DFT results

1. TlPbI<sub>3</sub> [Pm-3m]: DFT (PBE) lattice parameter a 6.337 Å, density 5.170 g/cm³, mean nearest-neighbor separation 3.431 Å, shortest I–neighbor distance in the first coordination shell 3.169 Å, longest I bond length in the first coordination shell 3.169 Å [experimental value: TlPbI3 (Cmcm): density 6.6 g/cm³ (measured density)]
2. PdNi [R-3m], +1.5% biaxial strain parallel to (0001): CHGNet 0.3.0 (machine-learned potential) energy relative to the unstrained structure 5.048 meV/atom, mean in-plane stress σ<sub>∥</sub> (positive = tensile) 3.732 GPa
3. WPt<sub>3</sub> [I4/mmm]: DFT (r2SCAN) (remark: without LO-TO splitting) top zone-centre optical mode 182 cm^-1
4. TaScSb2Cl2 [P2/m]: PBE+D3(BJ) density 6.507 g/cm³, mean nearest-neighbor separation 2.635 Å, lattice parameter a 6.498 Å, lattice constant b 3.140 Å, c-axis lattice parameter 6.787 Å, lattice parameter β (conventional cell) 95.12 deg
5. BiSbTe<sub>2</sub> [P3m1], uniaxial [1-100] strain of +2.4%, laterally clamped: MACE-MPA-0+D3(BJ) (machine-learned potential) energy relative to the unstrained structure 3.177 meV/atom, axial stress under uniaxial loading (tensile positive) 1.266 GPa
6. fluorite-type LaH2 [Fm-3m], started as fluorite: PBEsol+SOC density of states N(E) averaged over approximately E<sub>F</sub> ± 0.2 eV 0.319 states/eV per atom, average electron speed at the Fermi level 5.067 10⁵ m/s
7. HfTe<sub>2</sub> [P-3m1], +1.2% biaxial strain parallel to (0001): PBE+D3(BJ) volume per atom 29 Å³/atom
8. CoAg [P-6m2], -3.6% uniaxial strain along [11-20]: DFT (LDA) volume per atom 13 Å³/atom
9. W<sub>3</sub>Mn<sub>3</sub>B<sub>4</sub> [Amm2], [001] axis strained uniaxially by +2%: DFT (PBEsol) volume per atom 10 Å³/atom
10. Zn<sub>3</sub>SSe<sub>2</sub> [P3m1], [1-100] axis strained uniaxially by +0.5%: GLLB-SC m<sub>e</sub>* 0.15 mₑ
11. corundum-type Ti2O3 [R-3c], -1% uniaxial strain along [11-20]: PET-OMat-S (machine-learned potential) energy relative to the unstrained structure 0.559 meV/atom, axial stress under uniaxial loading (tensile positive) -1.784 GPa
12. GaAlN<sub>2</sub> [P3m1], under biaxial strain of +3% in the (0001) plane, other dimensions fixed: DFT (PBEsol) calculated energy gap 2.3 eV
13. GaScO<sub>3</sub> [C2/m]: optB88-vdW (remark: doubtful) reciprocal of the direction-averaged inverse hole effective mass 2.071 mₑ
14. monoclinic NiWO<sub>4</sub>, +0.75% biaxial strain parallel to (001): PET-OMat-S (machine-learned potential) volume per atom 11 Å³/atom [experimental value: unstrained NiWO4 (P2/c): volume 10.65 Å³/atom (diffraction)]
15. MnFeNi<sub>2</sub> [I-4m2], +1.2% biaxial strain parallel to (001): CHGNet 0.3.0 (machine-learned potential) (remark: not the ground state) volume per atom 11 Å³/atom
16. ZrPt<sub>6</sub>Si<sub>6</sub> [P6/mmm]: DFT (r2SCAN) volume per atom 16 Å³/atom
17. LuNi<sub>2</sub>Ge<sub>2</sub> [I4/mmm]: DFT (PBE) density of states N(E) averaged over approximately E<sub>F</sub> ± 0.2 eV 0.648 states/eV per atom
18. Al4TeSeS2 [P3m1]: SevenNet-l3i5+D3(BJ) (machine-learned potential) ΔH<sub>f</sub> -0.6 eV/atom
19. In<sub>3</sub>Al<sub>2</sub>N<sub>5</sub> [R3m]: PET-OMAD-S (machine-learned potential) volume per atom 13 Å³/atom
20. MgMnB<sub>3</sub>O<sub>7</sub> [Cmme]: DFT (r2SCAN) magnetic moment per atom 0.3 μB per atom
21. NbHfO4 [C2/m]: DFT (PBE) bulk elastic modulus 176 GPa
22. TaVN2 [Pmm2]: DFT (PBEsol) (remark: without LO-TO splitting) top zone-centre optical mode 647 cm^-1
23. Fe<sub>3</sub>CoPdNi [Amm2]: DFT (r2SCAN) density of states N(E) averaged over approximately E<sub>F</sub> ± 0.2 eV 0.801 states/eV per atom, degree of spin polarisation around E<sub>F</sub> -65.81 %, highest spin moment of any atom 3.056 Bohr magnetons
24. Mg2SnGeO6 [R3]: rigid-ion Morse (force field) volume per atom 11 Å³/atom